First-principles data

| crystal | symmetry | theory | remark | result | expt. |
|---|---|---|---|---|---|
| ZrAuPb2 | P4/nmm | EAM (force field) | doubtful: it relaxed to a cell whose proportions differ from the given one's by over 8% | polycrystalline shear modulus in the Voigt-Reuss-Hill approximation 11.18 GPa; Young's modulus (Voigt–Reuss–Hill average) 31.35 GPa; second-order elastic constant C11 69.67 GPa; second-order elastic constant C12 49.92 GPa; second-order elastic constant C13 48.93 GPa; second-order elastic constant C33 53.26 GPa | - |
| Cd5Zn3Te8 | Cm | Stillinger-Weber (force field) | - | polycrystalline shear modulus in the Voigt-Reuss-Hill approximation 20.37 GPa; Young's modulus (Voigt–Reuss–Hill average) 53.35 GPa; Hill-averaged Poisson ratio 0.309; longitudinal sound velocity vl (polycrystalline) 3.562 km s⁻¹; polycrystalline transverse sound velocity 1.872 km s⁻¹; Debye temperature from elastic wave velocities 196.8 K | - |
| BaPt2 | Fd-3m | MACE-MPA-0 (machine-learned potential) | - | polycrystalline shear modulus in the Voigt-Reuss-Hill approximation 36.42 GPa; Young's modulus (Voigt–Reuss–Hill average) 96.83 GPa; second-order elastic constant C11 131.8 GPa; second-order elastic constant C12 76.01 GPa; second-order elastic constant C44 43.53 GPa; Hill-averaged Poisson ratio 0.329 | - |
| MoIn2B2 | Imm2 | PET-MAD-S 1.6 (machine-learned potential) | - | polycrystalline shear modulus in the Voigt-Reuss-Hill approximation 44.12 GPa; Young's modulus (Voigt–Reuss–Hill average) 115.9 GPa; Hill-averaged Poisson ratio 0.314; longitudinal sound velocity vl (polycrystalline) 4.684 km s⁻¹; polycrystalline transverse sound velocity 2.441 km s⁻¹; Debye temperature from elastic wave velocities 325.6 K | - |
| WTi3Si4 | Pm | MACE-MPA-0 (machine-learned potential) | - | polycrystalline shear modulus in the Voigt-Reuss-Hill approximation 87.82 GPa; Young's modulus (Voigt–Reuss–Hill average) 223.4 GPa | - |
| CdGeBr6 | R3 | PET-OMAD-S+D3(BJ) (machine-learned potential) | - | polycrystalline shear modulus in the Voigt-Reuss-Hill approximation 10.18 GPa; Young's modulus (Voigt–Reuss–Hill average) 25.93 GPa; second-order elastic constant C11 39.39 GPa; second-order elastic constant C12 16.08 GPa; second-order elastic constant C13 8.28 GPa; second-order elastic constant C33 30.94 GPa | - |
| ordered AlSe0.5S0.5 | Pmn21 | PET-MAD-S 1.6 (machine-learned potential) | - | polycrystalline shear modulus in the Voigt-Reuss-Hill approximation 18.61 GPa; Young's modulus (Voigt–Reuss–Hill average) 48.02 GPa; Hill-averaged Poisson ratio 0.290; longitudinal sound velocity vl (polycrystalline) 4.760 km s⁻¹; polycrystalline transverse sound velocity 2.589 km s⁻¹; Debye temperature from elastic wave velocities 295.4 K | - |
| MgGeO3 | C2/m | rigid-ion Morse (force field) | - | polycrystalline shear modulus in the Voigt-Reuss-Hill approximation 66.74 GPa; Young's modulus (Voigt–Reuss–Hill average) 169.7 GPa; Hill-averaged Poisson ratio 0.271; longitudinal sound velocity vl (polycrystalline) 6.997 km s⁻¹; polycrystalline transverse sound velocity 3.919 km s⁻¹; Debye temperature from elastic wave velocities 582.6 K | MgGeO3 (ilmenite structure, R-3): longitudinal speed of sound = 7.97 km/s (polycrystal), transverse speed of sound = 4.21 km/s (polycrystal) |
| CuZnO2 | Cm | MACE-MPA-0 (machine-learned potential) | - | polycrystalline shear modulus in the Voigt-Reuss-Hill approximation 22.69 GPa; Young's modulus (Voigt–Reuss–Hill average) 64.04 GPa | - |
| TaWCo6 | Fm-3m | MACE-MPA-0 (machine-learned potential) | - | polycrystalline shear modulus in the Voigt-Reuss-Hill approximation 128.1 GPa; Young's modulus (Voigt–Reuss–Hill average) 325.6 GPa; second-order elastic constant C11 366.0 GPa; second-order elastic constant C12 172.5 GPa; second-order elastic constant C44 154.6 GPa; Hill-averaged Poisson ratio 0.271 | - |
| Sr2HfRuO6 | P4/mmm | MACE-MPA-0 (machine-learned potential) | not the ground state | polycrystalline shear modulus in the Voigt-Reuss-Hill approximation 78.26 GPa; Young's modulus (Voigt–Reuss–Hill average) 202.4 GPa; Hill-averaged Poisson ratio 0.293; longitudinal sound velocity vl (polycrystalline) 6.277 km s⁻¹; polycrystalline transverse sound velocity 3.395 km s⁻¹; Debye temperature from elastic wave velocities 474.1 K | - |
| Ag2Co3 | R-3m | MACE-MPA-0 (machine-learned potential) | - | polycrystalline shear modulus in the Voigt-Reuss-Hill approximation 41.01 GPa; Young's modulus (Voigt–Reuss–Hill average) 111.0 GPa; second-order elastic constant C11 240.4 GPa; second-order elastic constant C12 117.2 GPa; second-order elastic constant C13 63.41 GPa; second-order elastic constant C33 191.1 GPa | - |
| Ba2SnZrO6 | P4/mmm | SevenNet-0 (machine-learned potential) | - | polycrystalline shear modulus in the Voigt-Reuss-Hill approximation 85.18 GPa; Young's modulus (Voigt–Reuss–Hill average) 213.7 GPa; Hill-averaged Poisson ratio 0.255; longitudinal sound velocity vl (polycrystalline) 6.356 km s⁻¹; polycrystalline transverse sound velocity 3.647 km s⁻¹; Debye temperature from elastic wave velocities 488.4 K | - |
| SiGe | P3m1 | PET-MAD-S 1.6 (machine-learned potential) | - | polycrystalline shear modulus in the Voigt-Reuss-Hill approximation 47.36 GPa; Young's modulus (Voigt–Reuss–Hill average) 118.0 GPa; second-order elastic constant C11 147.8 GPa; second-order elastic constant C12 47.01 GPa; second-order elastic constant C13 37.84 GPa; second-order elastic constant C33 155.2 GPa | - |
| wurtzite AlAs | P63mc | CHGNet 0.3.0 (machine-learned potential) | - | polycrystalline shear modulus in the Voigt-Reuss-Hill approximation 12.01 GPa; Young's modulus (Voigt–Reuss–Hill average) 33.75 GPa; second-order elastic constant C11 67.22 GPa; second-order elastic constant C12 49.31 GPa; second-order elastic constant C13 53.55 GPa; second-order elastic constant C33 100.0 GPa | AlAs (F-43m): shear modulus = 42.4 GPa, Young's modulus = 116 GPa |
| InAl2P3 | P3m1 | PET-MAD-S 1.6 (machine-learned potential) | - | polycrystalline shear modulus in the Voigt-Reuss-Hill approximation 39.58 GPa; Young's modulus (Voigt–Reuss–Hill average) 100.8 GPa; second-order elastic constant C11 134.2 GPa; second-order elastic constant C12 47.76 GPa; second-order elastic constant C13 38.85 GPa; second-order elastic constant C33 148.2 GPa | - |
| B20 RuSi | - | PET-OMAD-S (machine-learned potential) | - | polycrystalline shear modulus in the Voigt-Reuss-Hill approximation 90.72 GPa; Young's modulus (Voigt–Reuss–Hill average) 236.9 GPa; second-order elastic constant C11 285.0 GPa; second-order elastic constant C12 162.4 GPa; second-order elastic constant C44 118.0 GPa | - |
| MoNb6N7 | R-3m | PET-OMat-S (machine-learned potential) | - | polycrystalline shear modulus in the Voigt-Reuss-Hill approximation 58.00 GPa; Young's modulus (Voigt–Reuss–Hill average) 162.2 GPa; second-order elastic constant C11 337.1 GPa; second-order elastic constant C12 211.4 GPa; second-order elastic constant C13 248.1 GPa; second-order elastic constant C33 301.2 GPa | - |
| ilmenite-type MgSiO3 | - | PET-MAD-S 1.6 (machine-learned potential) | - | polycrystalline shear modulus in the Voigt-Reuss-Hill approximation 133.4 GPa; Young's modulus (Voigt–Reuss–Hill average) 327.9 GPa; second-order elastic constant C11 450.2 GPa; second-order elastic constant C12 138.7 GPa; second-order elastic constant C13 69.95 GPa; second-order elastic constant C33 373.6 GPa | shear modulus = 132 GPa (ilmenite, 298 K, Voigt-Reuss-Hill average), C11 = 472 GPa (ilmenite structure, 298 K), C12 = 153 GPa (single crystal, Brillouin spectroscopy at room conditions), C13 = 70 GPa (ilmenite, single crystal), C33 = 382 GPa (ilmenite, single crystal); MgSiO3 (phase not stated): Young's modulus = 90 GPa (ceramic) |
| InGaAlP3 | Imm2 | GFN1-xTB (tight binding) | - | polycrystalline shear modulus in the Voigt-Reuss-Hill approximation 33.67 GPa; Young's modulus (Voigt–Reuss–Hill average) 87.37 GPa | - |
| Zn4InScO7 | P63/mmc | PBE | - | polycrystalline shear modulus in the Voigt-Reuss-Hill approximation 47.82 GPa; Young's modulus (Voigt–Reuss–Hill average) 128.2 GPa; second-order elastic constant C11 211.3 GPa; second-order elastic constant C12 125.0 GPa; second-order elastic constant C13 81.76 GPa | - |
| Li6MoO6 | R-3 | PBE | - | polycrystalline shear modulus in the Voigt-Reuss-Hill approximation 48.85 GPa; Young's modulus (Voigt–Reuss–Hill average) 124.1 GPa; second-order elastic constant C11 143.9 GPa; second-order elastic constant C12 66.88 GPa; second-order elastic constant C13 59.59 GPa | - |
| CsLuCl4 | R-3m | PBEsol | - | polycrystalline shear modulus in the Voigt-Reuss-Hill approximation 8.46 GPa; Young's modulus (Voigt–Reuss–Hill average) 23.11 GPa; second-order elastic constant C11 38.71 GPa; second-order elastic constant C12 31.67 GPa; second-order elastic constant C13 20.19 GPa | - |
| GaInPSb | Pmm2 | MACE-MPA-0 (machine-learned potential) | - | polycrystalline shear modulus in the Voigt-Reuss-Hill approximation 23.79 GPa; Young's modulus (Voigt–Reuss–Hill average) 62.05 GPa; Hill-averaged Poisson ratio 0.304; empirically estimated Vickers hardness 3.593 GPa; longitudinal sound velocity vl (polycrystalline) 4.111 km s⁻¹; polycrystalline transverse sound velocity 2.181 km s⁻¹ | - |